{"compound": "scheelite-type LuVO4", "space_group": "I41/a", "system": "at 10 GPa", "method": "r2SCAN", "remark": "without LO-TO splitting", "highest optical phonon frequency at Γ [cm^-1]": 873, "measured": "LuVO4 (I41/a) at ambient pressure: highest zone-centre phonon = 830 cm⁻¹ (Raman)"}
{"compound": "Zn2CdHgS3Se", "space_group": "Pm", "system": "+1.2% biaxial strain in the (001) plane", "method": "r2SCAN", "strain energy [meV atom⁻¹]": 2.053, "average in-plane normal stress (+ tensile, − compressive) [GPa]": 1.173}
{"compound": "Sr4Au4Bi3Sb", "space_group": "P-43m", "method": "r2SCAN+SOC", "calculated energy gap [eV]": 0.0}
{"compound": "NbCoSi", "space_group": "F-43m", "method": "PET-OMAD-S (machine-learned potential)", "B0 [GPa]": 203}
{"compound": "ZrNbAlC", "space_group": "P-6m2", "method": "PBEsol+DMFT", "largest paramagnetic-state d-shell local moment at long times [μ_B]": 0.000, "maximum equal-time d-shell moment [μ_B]": 1.695, "quasiparticle mass enhancement 1/Z": 1.029}
{"compound": "TaIrGe", "space_group": "F-43m", "method": "HISS", "calculated minimum direct energy gap [eV]": 2.934}
{"compound": "LuZnGa2", "space_group": "P4/mmm", "method": "mBEEF", "DOS within ~0.2 eV of EF [states/eV per atom]": 0.259, "Fermi velocity averaged over the Fermi surface [10⁵ m/s]": 9.720}
{"compound": "ScZrSnC", "space_group": "P63mc", "method": "SOGGA", "DOS within ~0.2 eV of EF [states/eV per atom]": 0.268}
{"compound": "Ti3HfCN3", "space_group": "P4/mmm", "method": "HSE06", "DOS within ~0.2 eV of EF [states/eV per atom]": 0.294}
{"compound": "AuBiOSe", "space_group": "Cmme", "method": "PBEsol", "lowest zone-center optical phonon frequency (negative if imaginary) [cm^-1]": 19.02}
{"compound": "B2PN", "space_group": "P-4m2", "method": "AM05", "directional harmonic mean hole mass ⟨1/mh*⟩⁻¹ [m_e]": 0.265}
{"compound": "Cs2OsO2Br4", "space_group": "C2/m", "method": "PBEsol", "E_f [eV/atom]": -1.3}
{"compound": "Sn4Te3S2Se3", "space_group": "Cm", "method": "rVV10", "V/N [Å3/atom]": 29}
{"compound": "SnSi2Ge3", "space_group": "P3m1", "method": "optB88-vdW", "V/N [Å3/atom]": 25}
{"compound": "Co2Pt8ZnCd", "space_group": "I4/mmm", "system": "at 15 GPa", "method": "PBEsol", "V/N [Å3/atom]": 14}
{"compound": "SnGe7C2", "space_group": "I-4m2", "system": "+1% biaxial strain in the (100) plane", "method": "PBEsol", "V/N [Å3/atom]": 19}
{"compound": "MgCdS2", "space_group": "Cm", "method": "LDA", "calculated energy gap [eV]": 1.8}
{"compound": "SrMoSe4", "space_group": "I41/a", "method": "DD-r2SCANH", "calculated energy gap [eV]": 1.1}
{"compound": "LiAgGa2Se3Te", "space_group": "P1", "method": "PBEsol", "me* [m_e]": 0.13}
{"compound": "La2CoSi", "space_group": "R3m", "method": "LDA", "DOS within ~0.2 eV of EF [states/eV per atom]": 1.052, "Fermi velocity averaged over the Fermi surface [10⁵ m/s]": 2.186}
{"compound": "CrB-type WB", "system": "+0.5% uniaxial strain along [001]", "method": "PBEsol", "DOS within ~0.2 eV of EF [states/eV per atom]": 0.392, "Fermi velocity averaged over the Fermi surface [10⁵ m/s]": 6.725, "strain energy [meV atom⁻¹]": 0.336, "tension-positive uniaxial stress [GPa]": 2.065}
{"compound": "WHfTaC3", "space_group": "Imm2", "method": "HSE06", "V/N [Å3/atom]": 11}
{"compound": "RuIr3", "space_group": "I4/mmm", "method": "HSE06", "V/N [Å3/atom]": 14}
{"compound": "BaPtSn", "space_group": "P-6m2", "method": "HSEsol", "V/N [Å3/atom]": 29}